Simulation summary

TaV2 [I4/mmm] by HSE06 → volume 14.8 Å³/atom [expt.: TaV2 (Fd-3m): volume = 15.29 Å³/atom (diffraction)]
Sr₂HfS₄ [Pbam, #55], -1% [010] uniaxial strain by r²SCAN → lowest optical-branch frequency at the BZ center (negative for an imaginary mode) 16.58 cm-1, mean clamped-ion dielectric constant 5.407, directionally averaged long-wavelength refractive index 2.325